DFT results

SCAN gives Na2HfSeO6 (R-3) (on the lattice of Na2HfTeO6) a computed Eg^dir of 1.853 eV. B3LYP predicts that Ga3AsSb2 (Cmc2_1) has a computed Eg^dir of 0.648 eV. PBEsol+D3(BJ) predicts that Mg5SSe4 (Immm) (under 6 GPa) has a computed Eg^dir of 1.994 eV. HISS gives In4P2BiSb (P-4m2) a computed Eg^dir of 0.240 eV. PBEsol predicts that K4ZnSb2 (R-3m) (biaxially strained by -1% in the (10-10) plane) has a computed Eg^dir of 0.997 eV. PBE0 gives Mg4ZnS2Te3 (R3m) a computed Eg^dir of 2.858 eV. DD-PBE0 gives Cs2SrMg2S4 (C2/m) (biaxially strained by -1.6% in the (001) plane) a computed Eg^dir of 4.654 eV. HSE06+D3(BJ) predicts that 3R-MoSe2 (uniaxial ε_[0001] = -2.4%, ε⊥ = 0) has a computed Eg^dir of 1.904 eV. In the lab, unstrained MoSe2 (2H, P63/mmc) shows a smallest direct gap of 1.69 eV (single crystal, 77 K, A exciton series limit, E perpendicular to c, exciton absorption series). HSEsol gives Ca3BN3 (P4/mmm) a computed Eg^dir of 1.358 eV. HSE06 predicts that BaCu2GeSe4 (I222) (biaxially strained by -0.75% in the (001) plane) has a computed Eg^dir of 1.219 eV, a strain energy Es of 0.596 meV per atom and a mean in-plane stress σ∥ (positive = tensile) of -0.487 GPa. Experimentally, unstrained BaCu2GeSe4 (P3121) has a band gap of 1.88 eV (powder). r²SCAN+SOC gives Pb2Sn3HgS6 (Cm) a computed Eg^dir of 0.627 eV. WC predicts that Ga3AlN4 (P3m1) has a computed Eg^dir of 2.260 eV. Experimentally, Ga3AlN4 (alloy, P63mc) has a band gap of 3.95 eV (film, 106 nm, 300 K, spectroscopic ellipsometry). HSE06 gives SiGe (P6_3mc) a computed Eg^dir of 1.307 eV. LDA gives Ga2Al3P2Sb3 (R3m) (under 3 GPa) a computed Eg^dir of 0.356 eV. HSE06 predicts that Ga2Al3P3As2 (R3m) (biaxially strained by -0.5% in the (0001) plane) has a computed Eg^dir of 2.315 eV. r2SCAN predicts that zinc-blende BP (F-43m) (-3.6% uniaxial strain along [001]) has a computed Eg^dir of 3.219 eV. In experiments on BP (F-43m), the smallest direct gap is 4.25 eV (film, photo- and electroreflectance). DD-RSH-CAM gives MgHgS2 (R-3m) (under 4 GPa) a computed Eg^dir of 3.145 eV. HSE06 gives Ga2Te3 (Imm2) a computed Eg^dir of 1.154 eV. HSE06 gives BiInF4 (C2/c) (lattice fixed to that of LuInF4) a computed Eg^dir of 3.080 eV. DD-RSH-CAM predicts that CaIn2O4 (Fd-3m) has a computed Eg^dir of 4.995 eV. Experimentally, CaIn2O4 (orthorhombic, Pnma) has a band gap of 3.88 eV (powder, diffuse reflectance). PBEsol predicts that RbK2H2F (I4/mmm) (+1.5% biaxial strain in (001), no Poisson relaxation) has a computed Eg^dir of 3.688 eV. evGW@r²SCAN gives KIrS2 (R3m) a computed Eg^dir of 2.426 eV. HSE12s+SOC predicts that Mg3Cd5S8 (R3m) has a computed Eg^dir of 2.705 eV. HLE16 gives Cs4TlBr5 (I4) (+1% biaxial strain in the (001) plane, other dimensions held) a computed Eg^dir of 5.396 eV. HISS gives SC16 GaAs (biaxially strained by +1.5% in the (111) plane) a computed Eg^dir of 0.199 eV, a strain energy Es of 5.148 meV per atom and a mean in-plane stress σ∥ (positive = tensile) of 2.537 GPa. As measured, unstrained GaAs (zincblende, F-43m) has a band gap of 1.42 eV (298 K). DD-r²SCANH predicts that CaMg2Al2Se6 (P1) has a computed Eg^dir of 3.734 eV. HSE06 predicts that Zr2N2O (I4/mmm) (biaxially strained by +1.6% in the (001) plane) has a computed Eg^dir of 2.856 eV. HSE06 predicts that Ba2InO3F (P4/nmm) (+2% biaxial strain in the (001) plane) has a computed Eg^dir of 4.227 eV. HSEsol predicts that GePtO4 (I4_1md) has a computed Eg^dir of 2.962 eV. r2SCAN gives In2Al3P5 (I-4m2) a computed Eg^dir of 1.940 eV. mBEEF predicts that CsRbLi2Se2 (P4mm) has a computed Eg^dir of 3.209 eV. HSE06+D3(BJ) predicts that F (Fmmm) (under 2 GPa) has a computed Eg^dir of 5.933 eV.